Br₂Cl₄CsIrRb (space group I4̄m2) by r2SCAN meta-GGA => average volume per atom 30.2 Å^3/atom
InGa3P3Sb (space group P3m1) by PET-OMAD-S (machine-learned potential) => average volume per atom 23.4 Å^3/atom
MgLaAgSn2 (space group I-4m2) by optB88-vdW => average volume per atom 26.1 Å^3/atom
SbS2 (space group C2/m), +1.5% biaxial strain in the (001) plane by rev-vdW-DF2 => average volume per atom 23.8 Å^3/atom
Ni12AlSi3 (space group P4/mmm), +1.5% uniaxial strain along [001] by DFT (PBEsol) => average volume per atom 10.5 Å^3/atom
Al₃CuIrNiY₃ (space group P6̄2m) by SOGGA => average volume per atom 18.4 Å^3/atom
Nb₇Pt (space group I4/mmm) by DFT (PBEsol) => average volume per atom 17.1 Å^3/atom
C₅FeO₅ (space group C2/c), 3 GPa by r²SCAN+rVV10 => average volume per atom 12.7 Å^3/atom [measured: C5FeO5 (C2/c) at ambient pressure: volume 16.01 Å³/atom (diffraction)]
MnS₂Se₂V₂ (space group C2/m), ↑↑ spin arrangement by DFT (PBEsol) => average volume per atom 15.1 Å^3/atom
AgAu₄Sn₃Sr₂ (space group P4̄m2), under biaxial strain of +2% in the (001) plane by DFT (PBEsol) => average volume per atom 24.3 Å^3/atom
MoO₈V₂ (space group Cmm2) by r2SCAN meta-GGA => average volume per atom 13.0 Å^3/atom [measured: volume 13.18 Å³/atom (diffraction)]
GaPd₂Sc₃Zn₃ (space group P6̄) by HSE06 hybrid DFT => average volume per atom 17.5 Å^3/atom